Simulation summary

1. ordered PtGe0.5Si0.5 in P4/mmm, 8 GPa: PBEsol DOS within ~0.2 eV of EF 0.470 states/eV per atom, Fermi velocity averaged over the Fermi surface 6.671 10⁵ m/s
2. TiNiSi in F-43m, -0.8% uniaxial strain along [111]: PBEsol atomic volume 14.0 Å³ per atom [observed: unstrained TiNiSi (Pnma): volume 13.19 Å³/atom (diffraction)]
3. Co3NiTi2 in Amm2, at the lattice parameters of Co3NiIn2: PBE DOS within ~0.2 eV of EF 1.180 states/eV per atom, spin polarisation of the electronic states near the Fermi level -47.57 %, maximum site-projected spin moment 1.045 μB
4. Au2ZnSiS4 in I-42m: r2SCAN atomic volume 20.4 Å³ per atom
5. cubic cesium triiodogermanate in Pm-3m: PBEsol (remark: doubtful: the gap is so narrow that the bands may be inverted) hole effective mass (harmonic mean over directions) 0.028 mₑ
6. Ge4SSe2Te in Pm: r²SCAN+rVV10 calculated band-gap energy 0.72 eV
7. RhNiAl2 in P4/mmm: r2SCAN (remark: doubtful: it includes the strain energy of another functional's geometry) E_f -0.88 eV/atom
8. rock salt stannous selenide in Fm-3m, under uniaxial strain of +1.5% in the [001] direction: PET-OMat-S (machine-learned potential) ΔE vs. the undeformed cell 2.048 meV per atom, uniaxial stress (tension positive) 1.542 GPa
9. MnCoFe6 in R-3m: PBEsol E_f 0.03 eV/atom
10. Rb2Au2I5Cl in Cm: mBJ CBM effective mass 0.24 mₑ
11. Pb6Se5Te in P-6m2: PBE0 calculated minimum direct energy gap 1.731 eV
12. LaGaTe3 in P3m1: B3PW91 calculated band-gap energy 1.00 eV
13. TiBiFe2O6 in R3: PBEsol (remark: not the ground state) DOS within ~0.2 eV of EF 0.571 states/eV per atom, spin polarisation of the electronic states near the Fermi level -99.11 %, maximum site-projected spin moment 3.498 μB
14. L12 ScPt3: PBE (remark: without LO-TO splitting) highest-frequency Γ mode without LO–TO splitting 219 cm^-1
15. SnSSe, two-dimensional crystal: PBE+D3(BJ) calculated band-gap energy 0.94 eV
16. ZrSnS4, two-dimensional crystal, uniaxially strained in-plane by +0.8%, normal to a shortest lattice vector: LDA E_vac − E_VBM 6.75 eV